SOGGA gives a neutral missing Pt atom in Pt3RhCa2 [R-3m, rhombohedral] (24-atom supercell) an electronic DOS in a window of about ±0.4 eV centered on the Fermi energy of 0.548 states/eV per atom.
TM predicts that wolframite-type magnesium molybdate [P2/c, monoclinic] has an electron band mass of 1.75 m_e.
HSE06 gives the (110) surface of VGeO4 [I41md] (4.4 Å film) a γ_surf of 0.98 J/m2.
r²SCAN predicts that Rh3RuCa2Si4 [P-4m2, tetragonal] has a lattice parameter along the a axis of 4.103 Å and a unit cell dimension c of 9.921 Å.
LDA predicts that AgCu5 [P4/mmm] has a computed E_g of 0.00 eV.
r²SCAN gives the (010) face of Ga4InP4As [Cm, monoclinic] (slab thickness = 7.9 Å) a computed E_g of 1.50 eV.
PBEsol gives a neutral missing Si atom in neptunium disilicide [C2/c, monoclinic] (24-atom supercell) an average displacement of first-nearest-neighbor atoms away from the defect site of -0.538 Å and a largest atomic shift in the host crystal of 0.646 Å.
r²SCAN gives substitutional K on the Ba site (site 2 of 2) in hexagonal FeBaO3 (1/6 substitution) an electronic DOS in a window of about ±0.4 eV centered on the Fermi energy of 0.172 states/eV per atom, a spin polarization near the Fermi level of -89.86 %, a total spin magnetic moment of the cell of 21 μB and a highest spin moment of any atom of 3.787 μB.
LDA predicts that Ag3NiHf2 [P4mm, tetragonal] has a magnetic moment of 0.00 μ_B/atom.
MACE-MPA-0 (machine-learned potential) predicts that substitutional Au on the Pt site (site 4 of 4) in Pt4RuLa7 [Cm, monoclinic] (1/12 substitution) has a ΔE_sub of 0.93 eV.
mBEEF predicts that the (001) face of Zn2YGe2 [Cmcm, orthorhombic] (slab thickness = 6.0 Å) has a computed E_g of 0.00 eV.
TM gives a neutral Ni-on-Fe antisite (next to 2 Co, 4 Fe, 5 Ni and 1 Pd) in Ni3PdCo2Fe6 [P2/m, monoclinic] (24 atoms per supercell, pure elements as reference) (remark: doubtful: it includes the strain energy of another functional's geometry) an E_f of -0.14 eV.
HISS gives substitutional Si on the Ge site in chalcopyrite zinc germanium arsenide (1/10 substitution) a computed maximum gap around the Fermi energy of 1.602 eV and a computed HOMO-LUMO energy gap ΔE_HL of 1.602 eV. Experiment gives undoped ZnGeAs2 (I-42d) a band gap of 1.15 eV.
r2SCAN+SOC predicts that AgAuSn [F-43m] has a computed E_g of 0.00 eV.
PBE0@PBE predicts that a sheet of InGa2TeSe2 [Cm] (2 layers) (remark: doubtful) has a conduction band minimum below the vacuum level of 3.43 eV.
PBEsol gives substitutional Lu on the La site in BiLa3O6 [R-3, rhombohedral] (1/12 substitution) a lattice parameter along the a axis of 10.11 Å, a unit cell dimension c of 11.82 Å, an average distance from the dopant site to its 6 nearest neighbors of 2.282 Å and a relative variation of the volume per atom of -1.617 %.